| formula | space group | case | experiment | theory | remark | result |
|---|---|---|---|---|---|---|
| ordered Ge₀.₃Si₀.₇ | Cm, #8 | gallium atom occupying a silicon lattice site (site 6 of 7), 1 in 21 | - | DFT-LDA | - | cell parameter a 12.82 Å; lattice constant b 3.864 Å; unit cell dimension c 9.457 Å; average distance from the impurity site to the 4 nearest atoms 2.370 Å; relative change in volume per atom 0.370 % |
| GeSi₅ (100) | I4̄m2, #119 | 7.7 Å film, hydrogen-capped | - | GGA-PBEsol | - | VBM depth below vacuum 4.66 eV |
| LiAlS₂ (lithium aluminum disulfide) | P3m1, #156 | (112̄0)-oriented surface, 11.3 Å film | - | r²SCAN | doubtful: it includes the strain energy of another functional's geometry | E_surf 0.34 J m⁻² |
| 2H-SiC | P63mc | Ga substituting for Si, 12.5% Ga | - | GGA-PBEsol | - | cell parameter a 3.100 Å; unit cell dimension c 5.130 Å |
| BaPS₃ | P2₁/c, #14 | germanium atom occupying a phosphorus lattice site, 12.5% Ge | - | GGA-PBEsol | doubtful | net spin magnetization integrated over the cell 1 μ_B |
| elpasolite Cs2NaYF6 | Fm-3m | S substituting for F, 8.33% S | - | r²SCAN | - | theoretical largest energy gap near the Fermi level 3.995 eV |
| AlSb | F-43m | (110) surface, 13.2 Å film | electron affinity = 3.65 eV (single crystal, (110) face, photoelectric threshold minus gap) | MS2 | - | electron affinity 4.16 eV |
| Cd5S3Se2 | I-4m2 | (100) surface, 8.4 Å film | - | r²SCAN | - | VBM depth below vacuum 6.07 eV |
| GaScS₃ | P3m1, #156 | 2D sheet, 3 layers | - | r²SCAN | doubtful | E_vac − E_F 7.53 eV |
| Sb₂Te₃ (antimony(III) telluride) | R3̄m, #166 | neutral antimony-on-tellurium antisite (3-fold site), 35-atom cell, Te-rich | - | rev-vdW-DF2 | doubtful: it includes the strain energy of another functional's geometry | ΔE_f 0.80 eV |
| ordered Bi₂Se₀.₅S₀.₅ | P3̄m1, #164 | neutral bismuth-site vacancy (next to 3 Bi and 3 S), 36-atom cell | - | r2SCAN+D3(BJ) | - | density of states N(E) averaged over approximately E_F ± 0.4 eV 0.378 states/eV per atom |
| VGaC₂ | P3m1, #156 | mercury atom occupying a gallium lattice site (4-fold site), 1 in 8 | - | r²SCAN | - | density of states N(E) averaged over approximately E_F ± 0.4 eV 0.341 states/eV per atom |
| VHfO₄ | Pc, #7 | - | - | GGA-PBEsol | - | atomic volume 10.4 Å^3/atom |
| SnZnAg₂O₄ | P3̄m1, #164 | magnesium atom occupying a silver lattice site, 25% Mg | - | GGA-PBE | doubtful: the average over energy may be far from the value at the Fermi level itself, and can even change the other way | density of states N(E) averaged over approximately E_F ± 0.4 eV 0.444 states/eV per atom |
| ordered Sn₀.₃₇₅Si₀.₅Ge₀.₁₂₅ | R3, #146 | - | - | r²SCAN | - | density of states N(E) averaged over approximately E_F ± 0.4 eV 0.217 states/eV per atom; mixing enthalpy with respect to R3 Sn₃Ge₅ and R3 Sn₃Si₅ 8.430 meV per atom |
| Na4IrO4 | I4/m | (001) surface, 9.5 Å film | - | GGA-PBE | - | spin polarization near the Fermi level 11.27 % |
| NiPtGeSi | - | thin (110)-oriented layer, about 7 Å thick ({110} on the underlying tetragonal axes), with Hf for the outermost Ge | - | r²SCAN | - | E_vac − E_F 3.49 eV |
| delta-SnAu | P63/mmc | - | volume = 22.35 Å³/atom (diffraction) | GGA-PBE | - | atomic volume 23.8 Å^3/atom |
| AlCuPt₂ | P4/mmm, #123 | germanium atom occupying an aluminum lattice site, 1 in 8 | - | DFT-LDA | - | cell parameter a 3.909 Å; unit cell dimension c 3.489 Å; average distance from the impurity site to the 12 nearest atoms 2.681 Å; relative change in volume per atom 0.391 % |
| Hf3Ge2 | P4/mbm | As substituting for Ge, 1 in 12 | - | GGA-PBEsol | - | ΔE_sub -0.50 eV |
| RuMoGe₂ (100) | P2₁, #4 | 14.7 Å film | - | DFT-LDA | - | E_vac − E_F 4.84 eV |
| chalcopyrite silver aluminium selenide | - | - | - | DFT-LDA | - | hole effective mass (harmonic mean over directions) 0.310 m0; frequency of the highest optical mode at Γ in the computed cell 359.1 cm^-1 |
| TiHfC (112̄0) | R3m, #160 | 6.3 Å film | - | vdW-DF-C09 | - | E_vac − E_F 2.83 eV |
| Al₂Ga₂P₃As (010) | Cm, #8 | 5.9 Å film | - | r²SCAN | - | electron affinity 4.97 eV |
| Mo2SeTe3 | P3m1 | neutral Se vacancy, 24-atom cell, from the pure elements | - | GGA-PBE | doubtful: it includes the strain energy of another functional's geometry | ΔE_f 3.22 eV |
| BaSrZrNbO6 | F-43m | - | - | GGA-PBEsol | - | cell parameter a 8.206 Å |
| ordered Ga₁.₅Al₀.₅O₃ | Cm, #8 | silicon atom occupying a gallium lattice site (site 3 of 3), 1 in 9 | - | PET-OMAD-S+D3(BJ) (machine-learned potential) | - | ΔE_sub -1.46 eV |
| InCr₂ (110) | I4/mmm, #139 | 8.5 Å film | - | r2SCAN+rVV10 | doubtful: it includes the strain energy of another functional's geometry | E_surf 1.72 J m⁻² |
| IrCo2 | P-3m1 | Ni substituting for Ir, under -0.8% of biaxial strain in the (0001) plane, 25% Ni | - | r²SCAN | - | density of states N(E) averaged over approximately E_F ± 0.4 eV 0.927 states/eV per atom; spin polarization near the Fermi level -41.58 %; net spin magnetization integrated over the cell 16.18 μ_B; largest local magnetic moment (spin contribution) 1.942 μ_B |
| Hf₃S₅Te | - | neutral sulfur-site vacancy (site 4 of 5) in a sheet, 27-atom cell | - | GGA-PBE | - | out-of-plane distance between the outermost atoms 3.524 Å; mean outward displacement of first-shell atoms from the defect site 0.324 Å; maximum host-atom displacement 0.336 Å |
| VScAs₂Br₂ | Pm, #6 | 2D sheet, 1 layer | - | rev-vdW-DF2 | doubtful | VBM depth below vacuum 5.33 eV |
| GaSb (gallium antimonide) | P3m1, #156 | lead atom occupying a gallium lattice site, 1 in 18 | - | GGA-PBE | - | cell parameter a 4.428 Å; unit cell dimension c 7.239 Å; average distance from the impurity site to the 4 nearest atoms 2.944 Å; relative change in volume per atom 2.172 % |